When Ga4Sb3Se4 [P312] is calculated with optB86b-vdW, the magnetic moment is 0.00 μ_B/atom. We ran derived from the study of a defect (r2SCAN, against HSE06's band edges), and from the study of self-trapping (r2SCAN, with the carrier's self-interaction removed) on tetragonal lanthanum vanadate and found that its reaction energy for replacement of a hole by a proton is -1.77 eV. When RhCuCd2Sb2 [I-42d] is calculated with r2SCAN+rVV10, the magnetic moment is 0.00 μ_B/atom. We ran r2SCAN+rVV10 on the (100) surface of CsMgSScSe2 [P2/m] (remark: about 1.9 eV more on a face of like energy) and found that its electron affinity E_ea calculated with a semilocal XC functional is 1.79 eV and its semilocal ionization energy is 3.18 eV. We ran DFT-r2SCAN on BaCu4Si [P-6m2] and found that its magnetic moment is 0.00 μ_B/atom. When CsGaSb4Se12Si2 [P-42c] is calculated with r2SCAN+rVV10, the heat of formation is -0.52 eV per atom. When the (212) surface of AlZn2Zr [P4/mmm] is calculated with DFT-r2SCAN, the electron work function is 4.05 eV. We ran DFT-PBEsol on cubic zirconium nitride and found that its cell volume per atom is 11.8 Å^3/atom. When it is measured, the volume is 11.99 Å³/atom (diffraction). We ran DFT-r2SCAN on the (100) surface of RhSn4Y4 [C2/m] and found that its E_surf is 1.06 J/m². When 2H-NbS2 [P63/mmc] (no spin) is calculated with r2SCAN+rVV10, the density ρ is 4.49 g cm⁻³, the cohesive energy is 5.52 eV per atom and the density of states at the Fermi level is 0.912 per eV per atom. Experiment gives NbS2 (hexagonal, P63/mmc) a density of 4.41 g/cm³. Experiment gives NbS2 (phase not stated) a cohesive energy of 5.68 eV per atom. We ran DFT-r2SCAN on strontium oxide (SrO) [P63/mmc] and found that its cell volume per atom is 17.1 Å^3/atom. Experiment gives SrO (Fm-3m) a volume of 17.18 Å³/atom (diffraction). When the (010) surface of ordered Ge0.05Si0.95C [Pm] is calculated with band alignment (HSE06, as a correction to r2SCAN+rVV10), the energy difference E_C − E(H⁺/H₂) at pH 7 (HSE06, vacuum scale) is 0.92 eV, the E(O₂/H₂O) − E_V (HSE06, pH 7) is 0.91 eV and the lower of the HER and OER driving forces at pH 7 for the most stable facet (HSE06) is 0.91 eV. When Al2La2MgO7 [P-421m] is calculated with DFT-r2SCAN, the cell volume per atom is 13.9 Å^3/atom. We ran DFT-r2SCAN on the (100) surface of Al4FeOs [I41/amd] (nonmagnetic calculation) and found that its E_surf is 2.12 J/m². We ran DFT-HSE06 on Nd6O7Se2 [P-3m1] (remark: 4f levels left out) and found that its theoretical direct band gap is 3.57 eV. When CaYGe2 [C2/m] is calculated with DFT-r2SCAN, the magnetic moment is 0.00 μ_B/atom. When O4RaZn3 [P3121] is calculated with G₀W₀@r2SCAN, the theoretical E_g (G0W0) is 3.17 eV. We ran DFT-r2SCAN on the (010) surface of C49 zirconium disilicide and found that its E_surf is 1.84 J/m². When Zr16Al4C13S7 [P3m1] is calculated with DFT-r2SCAN, the cell volume per atom is 14.8 Å^3/atom. When Ag15InN32P15Sc [I-4] is calculated with r2SCANh, the cell volume per atom is 11.2 Å^3/atom. We ran r2SCAN+rVV10 on In31P32Ti [P-43m] and found that its shear elastic modulus is 31 GPa and its tensile modulus is 81 GPa. We ran r2SCAN+U on NiO6Rb2Te [P-3m1] and found that its B_0 is 40 GPa. When ilmenite-type CuVO3 [R-3] is calculated with DFT-r2SCAN, the cell volume per atom is 9.9 Å^3/atom. We ran r2SCAN+rVV10 on zincblende lead telluride [F-43m] and found that its density ρ is 5.87 g cm⁻³ and its cohesive energy is 2.98 eV per atom. In experiments on PbTe (Fm-3m), the density is 8.16 g/cm³ (300 K) and the cohesive energy is 465 kJ/mol, or 2.41 eV per atom (heats of formation).